DFT results

DFT (LDA) run on TiTa2Mo6 (P-31m) finished: density of states N(E) averaged over approximately E_F ± 0.4 eV = 0.690 states/eV per atom
r2SCAN+D3(BJ) run on BaNb6AgO9 (Pmm2), middle pair finished: density of states N(E) averaged over approximately E_F ± 0.4 eV = 0.261 states/eV per atom, pair binding energy (negative = bound) = -0.195 eV
DFT-HSE06 run on Mg5RhCu4 (P4/mmm), neutral antisite Mg on the Cu sublattice (14-fold site), 40-atom host supercell finished: density of states N(E) averaged over approximately E_F ± 0.4 eV = 0.252 states/eV per atom
DFT-r2SCAN run on rock-salt chromium(III) nitride, Au on the Cr site, 1 in every 16 substituted (remark: not the ground state) finished: density of states N(E) averaged over approximately E_F ± 0.4 eV = 0.402 states/eV per atom, degree of spin polarisation around E_F = 68.43 %, total magnetic moment per cell = 43.9 Bohr magnetons, maximum site-projected spin moment = 2.682 Bohr magnetons
DFT-PBEsol run on BaCaCu2Si2 (P-3m1), Bi substituting for Si, 1 in 8 (remark: doubtful) finished: density of states N(E) averaged over approximately E_F ± 0.4 eV = 0.578 states/eV per atom
r2SCAN+rVV10 run on Mn3Fe6PdNi2 (P4mm) finished: density of states N(E) averaged over approximately E_F ± 0.4 eV = 0.637 states/eV per atom, degree of spin polarisation around E_F = -52.07 %, maximum site-projected spin moment = 3.664 Bohr magnetons
optB88-vdW run on W3VS6Se2 (Imm2), neutral antisite Se on the W sublattice (next to 6 S), 24-atom host supercell finished: density of states N(E) averaged over approximately E_F ± 0.4 eV = 0.285 states/eV per atom
DFT-r2SCAN run on hafnium lead carbide MAX phase, P on the C site, 1 in every 8 substituted finished: density of states N(E) averaged over approximately E_F ± 0.4 eV = 0.381 states/eV per atom
DFT-HSE06 run on VNb2TaC4 (P4/mmm), Hf on the Nb site, 1 in every 8 substituted (remark: doubtful: the cells may differ in a second way, such as a distortion that only some of them made, so their differences needn't come from the stated change) finished: density of states N(E) averaged over approximately E_F ± 0.4 eV = 0.334 states/eV per atom
DFT-PBEsol run on Ag4Ga3 (Fmm2) finished: density of states N(E) averaged over approximately E_F ± 0.4 eV = 0.340 states/eV per atom
LAK run on ordered W0.75Mo0.25Si2 (Cmmm) finished: density of states N(E) averaged over approximately E_F ± 0.4 eV = 0.092 states/eV per atom
PBEsol+D3(BJ) run on InGaAlSb3 (Amm2), Zn substituting for Al, 1 in 4 finished: density of states N(E) averaged over approximately E_F ± 0.4 eV = 0.372 states/eV per atom
r2SCAN+rVV10 run on Nb3Cu (P4/nmm) finished: density of states N(E) averaged over approximately E_F ± 0.4 eV = 0.830 states/eV per atom
DFT-HSE06 run on TaNbVN3 (P3m1) finished: density of states N(E) averaged over approximately E_F ± 0.4 eV = 0.049 states/eV per atom
r2SCAN+SOC run on V5RuSi2 (P-4m2) finished: density of states N(E) averaged over approximately E_F ± 0.4 eV = 0.552 states/eV per atom
DFT-r2SCAN run on Hf2PdCu (P4/mmm), Sc on the Hf site, 1 in every 16 substituted finished: density of states N(E) averaged over approximately E_F ± 0.4 eV = 0.855 states/eV per atom
DFT-HSE06 run on HfPo (P63/mmc), (11-20) surface, 3.7 Å film finished: density of states N(E) averaged over approximately E_F ± 0.4 eV = 0.996 states/eV per atom
DFT-r2SCAN run on TaVMoC2 (R3m) finished: density of states N(E) averaged over approximately E_F ± 0.4 eV = 0.577 states/eV per atom
r2SCAN+SOC run on Zr5TiN6 (P-3m1) finished: density of states N(E) averaged over approximately E_F ± 0.4 eV = 0.331 states/eV per atom
DFT-HSE06 run on MgV2O4 (R3m) finished: density of states N(E) averaged over approximately E_F ± 0.4 eV = 0.000 states/eV per atom, maximum site-projected spin moment = 1.654 Bohr magnetons [observed: MgV2O4 (tetragonally distorted spinel, I-4m2): ordered moment 0.47 μB (for V, neutron diffraction)]
DFT-r2SCAN run on Ce3YRh4P4 (C2) finished: density of states N(E) averaged over approximately E_F ± 0.4 eV = 1.684 states/eV per atom, YRhP–CeRhP mixing energy (I41md endmembers as reference) = 2.048 meV per atom
optB88-vdW run on ordered LaPd2Ge1.5Si0.5 (P-4m2), neutral Ge monovacancy (5-fold site), 30-atom host supercell finished: density of states N(E) averaged over approximately E_F ± 0.4 eV = 0.544 states/eV per atom
DFT-PBEsol run on NiCu6Al (P4/mmm), Pt substituting for Cu (next to 2 Al, 8 Cu and 2 Ni), 1 in 24 finished: density of states N(E) averaged over approximately E_F ± 0.4 eV = 0.381 states/eV per atom
PBEsol+D3 run on famatinite-type Cu3AsSe4 finished: density of states N(E) averaged over approximately E_F ± 0.4 eV = 0.418 states/eV per atom
DFT-r2SCAN run on Zr3AlN (Cmcm), Ta substituting for Zr (14-fold site), 1 in 18 finished: density of states N(E) averaged over approximately E_F ± 0.4 eV = 0.545 states/eV per atom
DFT-HSE06 run on MnGa6 (Cmcm), neutral Mn monovacancy, 28-atom host supercell finished: density of states N(E) averaged over approximately E_F ± 0.4 eV = 0.336 states/eV per atom, degree of spin polarisation around E_F = -12.40 %, total magnetic moment per cell = 8.73 Bohr magnetons, maximum site-projected spin moment = 3.373 Bohr magnetons
optB88-vdW run on ordered SnMoS3.5Te0.5 (Cm), Se on the S site (site 4 of 5), 1 in every 28 substituted finished: density of states N(E) averaged over approximately E_F ± 0.4 eV = 0.437 states/eV per atom
r2SCAN+rVV10 run on Nb3Mo (Fm-3m) finished: density of states N(E) averaged over approximately E_F ± 0.4 eV = 1.062 states/eV per atom
HISS run on LaYGaAl (F-43m) finished: density of states N(E) averaged over approximately E_F ± 0.4 eV = 0.324 states/eV per atom
DFT (LDA) run on Ba2IrAgN (P4/mmm) finished: density of states N(E) averaged over approximately E_F ± 0.4 eV = 0.402 states/eV per atom
DFT-HSE06 run on CaNi4Sb2 (P4_2/mnm), neutral Ni monovacancy, 28-atom host supercell finished: density of states N(E) averaged over approximately E_F ± 0.4 eV = 0.556 states/eV per atom
HISS run on BaCu2InS4 (I-42m), Al on the In site, 1 in every 4 substituted finished: density of states N(E) averaged over approximately E_F ± 0.4 eV = 0.281 states/eV per atom